Simulation summary

r2SCAN+rVV10 gives K2B4O7 (P-1) a lattice constant a of 6.471 Å, a lattice constant b of 9.486 Å, a lattice constant c of 10.346 Å, a cell angle α of 89.53 degrees, a cell angle β of 77.18 degrees and a cell angle γ of 78.70 degrees.
HSE predicts that livingstonite HgSb4S8 has a lattice constant a of 22.173 Å, a lattice constant b of 4.130 Å, a lattice constant c of 30.434 Å and a cell angle β of 103.51 degrees.
Experimentally, BaBr2 (Pnma) has a = 8.276, b = 4.956, c = 9.919 Å (quoted from Brackett et al., on the paper's own axes). vdW-DF-cx gives orthorhombic BaBr2 (Pnma) a lattice constant a of 8.165 Å, a lattice constant b of 4.908 Å and a lattice constant c of 9.869 Å.
When K3B6O10Cl (R3m) is measured, a = 10.062, c = 8.836 Å (X-ray diffraction). r2SCAN+D4 predicts that KBOC (R3m, No. 160) has a lattice constant a of 10.054 Å and a lattice constant c of 8.805 Å.
Experimentally, Tl2CdSnSe4 (I-42m) has a = 8.049, c = 6.857 Å (polycrystal, powder X-ray diffraction). DFT-LDA predicts that Tl2CdSnSe4 (I-42m) has a lattice constant a of 7.848 Å and a lattice constant c of 6.724 Å.
Measurements on Sr(NO3)2 (Pa-3) find a = 7.781 Å (293 K, diffraction). optB88-vdW gives strontium nitrate (Pa-3, No. 205) a lattice constant a of 7.761 Å.
optB86b-vdW gives LuNiSi3 (Cmmm) a lattice constant a of 3.884 Å, a lattice constant b of 20.816 Å and a lattice constant c of 3.883 Å.
When Cu2ZnSiS4 (Pmn21) is measured, a = 7.437, b = 6.4, c = 6.139 Å (single crystal, 296 K, single-crystal X-ray diffraction, on the paper's own axes). optB88-vdW predicts that wurtzite-stannite copper zinc silicon sulfide has a lattice constant a of 7.371 Å, a lattice constant b of 6.466 Å and a lattice constant c of 6.174 Å.
As measured, Ba2YCu3O7 (Pmmm) has a = 3.816, b = 3.882, c = 11.655 Å (diffraction, on the paper's own axes). RPBE predicts that yttrium barium copper oxide (Pmmm, No. 47) has a lattice constant a of 3.856 Å, a lattice constant b of 3.961 Å and a lattice constant c of 12.059 Å.
In the lab, CsCu2I3 (Cmcm) shows a = 10.505, b = 13.147, c = 6.072 Å (diffraction, on the paper's own axes). BLYP predicts that CsCu2I3 (Cmcm) (remark: it relaxed far from the starting structure) has a lattice constant a of 11.808 Å, a lattice constant b of 15.410 Å and a lattice constant c of 5.706 Å.
vdW-DF3-opt2 predicts that CsCl-type ammonium chloride (P-43m, No. 215) has a lattice constant a of 3.801 Å.
Experiment gives KI (Fm-3m) a = 7.06 Å. PBE0 gives NaCl-type potassium iodide a lattice constant a of 7.147 Å.
Measurements on Al3 H6 K1 O14 S2 (R-3m) find a = 6.982, c = 17.32 Å (alunite). rVV10 predicts that Al3 H6 K1 O14 S2 (R-3m, No. 166) has a lattice constant a of 7.048 Å and a lattice constant c of 17.187 Å.
In experiments on As4S3 (Pnma), a = 11.21, b = 9.9, c = 6.58 Å (diffraction, on the paper's own axes). PBE0 gives dimorphite (As4S3) (Pnma) (remark: it relaxed far from the starting structure) a lattice constant a of 9.707 Å, a lattice constant b of 8.600 Å and a lattice constant c of 11.313 Å.
Experiment gives Ce1 Sn3 (Pm-3m) a = 4.722 Å (ordered Cu3Au type). AM05 gives Ce1 Sn3 (Pm-3m, No. 221) a lattice constant a of 4.635 Å.
Experimentally, PdSn2 (I41/acd) has a = 6.491, c = 24.353 Å (diffraction). AM05 predicts that PdSn2 (I41/acd) has a lattice constant a of 6.485 Å and a lattice constant c of 24.364 Å.
When Au1 Ga2 (Fm-3m) is measured, a = 6.07 Å (fluorite type (C1)). revPBE+D3 gives Au1 Ga2 (Fm-3m, No. 225) a lattice constant a of 6.081 Å.
Experimentally, Na2 O1 Sb2 Ti2 (I4/mmm) has a = 4.144, c = 16.561 Å. r2SCAN+D3 predicts that Na2 O1 Sb2 Ti2 (I4/mmm, No. 139) has a lattice constant a of 4.146 Å and a lattice constant c of 16.251 Å.
As measured, ZnS (F-43m) has a = 5.41 Å (cubic, 300 K). r²SCAN gives zinc-blende ZnS (F-43m, No. 216) a lattice constant a of 5.392 Å.
Experimentally, ZrNiSn (F-43m) has a = 6.109 Å (neutron powder diffraction). HSE gives half-Heusler ZrNiSn (F-43m) a lattice constant a of 6.096 Å.
DFT-LDA gives B3 Ba6 Bi1 S12 (P21/c, No. 14) a lattice constant a of 12.620 Å, a lattice constant b of 20.708 Å, a lattice constant c of 8.135 Å and a cell angle β of 101.38 degrees.
When Ag2 K1 S4 Sb1 (I-42m) is measured, a = 6.886, c = 8.438 Å (diffraction). rev-vdW-DF2 gives Ag2 K1 S4 Sb1 (I-42m, No. 121) a lattice constant a of 6.865 Å and a lattice constant c of 8.506 Å.
In experiments on Na2Ta4O11 (R-3c), a = 6.209, c = 36.619 Å (diffraction). r2SCAN0 gives natrotantite (Na2Ta4O11) a lattice constant a of 6.176 Å and a lattice constant c of 36.492 Å.
When AlSb (F-43m) is measured, a = 6.136 Å (sphalerite, 298 K). OFR2 predicts that zinc-blende aluminum antimonide has a lattice constant a of 6.144 Å.
In experiments on TiBr2 (P-3m1), a = 3.629, c = 6.492 Å (CdI2 type). r2SCAN+D3 gives titanium dibromide (P-3m1, No. 164) a lattice constant a of 3.789 Å and a lattice constant c of 6.271 Å.
In experiments on MoN (P63mc), a = 5.725, c = 5.608 Å (hexagonal, N superlattice). BLYP gives δ3-molybdenum mononitride a lattice constant a of 5.848 Å and a lattice constant c of 5.710 Å.
Experiment gives YNi2B2C (I4/mmm) a = 3.53, c = 10.57 Å (body-centered tetragonal, single crystal, x-ray diffraction). LAK gives yttrium nickel borocarbide (I4/mmm, No. 139) a lattice constant a of 3.547 Å and a lattice constant c of 10.569 Å.
Measurements on Al2 Fe3 Si4 (Cmcm) find a = 3.669, b = 12.385, c = 10.147 Å (293 K, diffraction, on the paper's own axes). r2SCANh gives Al2 Fe3 Si4 (Cmcm, No. 63) a lattice constant a of 3.602 Å, a lattice constant b of 12.080 Å and a lattice constant c of 9.939 Å.
In the lab, Li2S (Fm-3m) shows a = 5.719 Å (fluorite). GGA-PBEsol gives antifluorite Li2S (Fm-3m) a lattice constant a of 5.655 Å.
Experimentally, CsVO3 (Pbcm) has a = 5.393, b = 12.249, c = 5.786 Å (diffraction, on the paper's own axes). revPBE gives cesium metavanadate (Pbcm, No. 57) (remark: it relaxed far from the starting structure) a lattice constant a of 6.222 Å, a lattice constant b of 14.885 Å and a lattice constant c of 5.764 Å.
In the lab, CuCl (F-43m) shows a = 5.41 Å (zincblende (B3), 298 K). PBE+D3 predicts that zinc-blende copper(I) chloride (F-43m, No. 216) has a lattice constant a of 5.336 Å.
Measurements on MnSn2 (I4/mcm) find a = 6.65, c = 5.43 Å (CuAl2 type (C16)). rev-vdW-DF2 gives manganese distannide (I4/mcm, No. 140) a lattice constant a of 6.616 Å and a lattice constant c of 5.391 Å.